Task: estimate the DFT-PBE result for a 2D sheet of CrVBr6.
Answer: work function 5.5 eV

Q: What does DFT (LDA) give for the (11-20) face of SnCdTe2 in R-3m, rhombohedral (slab thickness = 6.7 Å)?
A: The work function is 4.9 eV.

Q: What does PBE+D3(BJ) give for a 2D sheet of ScSbSe2Te in R3m, rhombohedral (layer count 3) (remark: doubtful)?
A: The work function is 6.0 eV.

Task: estimate the optB88-vdW result for the (11-20) face of ZrHfCN in P3m1, trigonal (slab thickness = 9.6 Å).
Answer: work function 3.9 eV

Task: estimate the DFT-r2SCAN result for the (001) surface of Co3Ni2 in C2/m (7.7 Å film).
Answer: work function 4.4 eV

Q: What does DFT-PBE give for a (001)-oriented film of NiFe4 (≈7 Å thick, Fe → W substitution at the outermost Fe sites)?
A: The work function is 4.9 eV.

Task: estimate the DFT-PBEsol result for the (010) surface of PtPdGeSi in P21/m (7.2 Å film).
Answer: work function 4.8 eV

Task: estimate the DFT-PBEsol result for the (0001) face of ordered Sn0.5Ge0.5 in R-3m, rhombohedral (hydrogen-terminated film, 7.2 Å thick) (remark: doubtful).
Answer: work function 4.6 eV

Q: What does DFT-PBE give for the (010) face of SnAu3Li2 in C2/m, monoclinic (slab thickness = 4.2 Å)?
A: The work function is 3.7 eV.

Task: estimate the DFT (LDA) result for the (110) face of Ag2Mg in C2/m, monoclinic (slab thickness = 5.9 Å).
Answer: work function 4.2 eV

Q: What does DFT-PBE give for the (010) surface of HfTiNbN3 in Imm2 (6.5 Å film)?
A: The work function is 2.5 eV.

Task: estimate the DFT-PBE result for the (110) face of Heusler Co2FeGe (slab thickness = 8.0 Å).
Answer: work function 4.5 eV

Q: What does DFT-PBEsol give for the (100) face of NbTiO4 in Imm2, orthorhombic (slab thickness = 3.9 Å)?
A: The work function is 3.6 eV.

Q: What does DFT-PBEsol give for the (10-10) face of InMg5 in P-62m, hexagonal (slab thickness = 9.6 Å)?
A: The work function is 3.6 eV.

Q: What does vdW-DF-cx give for the (110) surface of Ta3MoCo2 in Fmm2 (8.5 Å film)?
A: The work function is 4.5 eV.

Q: What does DFT-PBEsol give for the (010) surface of ZrPtSi2 in Pmn21 (11.5 Å film)?
A: The work function is 3.7 eV.

Experimentally, C (graphene, P63/mmc) has a work function of 4.34 eV (monolayer, film).
Task: estimate the r²SCAN+rVV10 result for a 2D sheet of 3R graphite (carbon) (layer count 2).
Answer: work function 4.3 eV

Q: What does DFT-PBE give for the (001) face of CrB-type strontium monosilicide (slab thickness = 8.1 Å)?
A: The work function is 2.9 eV.

Task: estimate the PW91 result for the (110) face of niobium phosphide (NbP) in I41md, tetragonal (slab thickness = 8.3 Å).
Answer: work function 4.0 eV

Task: estimate the DFT-PBEsol result for the (001) face of MnP-type tungsten phosphide (slab thickness = 9.3 Å).
Answer: work function 4.9 eV

Task: estimate the DFT-PBEsol result for the (100) face of CdTi in P4/nmm, tetragonal (slab thickness = 8.6 Å).
Answer: work function 3.9 eV

Task: estimate the DFT-r2SCAN result for a (100)-oriented film of Pd2CaAs2 (~9 Å thick, indexed on the ordered crystal's axes, outermost As replaced by Si).
Answer: work function 4.1 eV

As measured, NbSi2 (P6222) has a work function of 4.18 eV (298 K).
Q: What does DFT-PBE give for the (0001) face of hexagonal niobium disilicide (slab thickness = 11.0 Å)?
A: The work function is 4.0 eV.

Q: What does DFT-PBEsol give for a sheet of NbWS2Se2 in Pm (1 layer)?
A: The work function is 5.6 eV.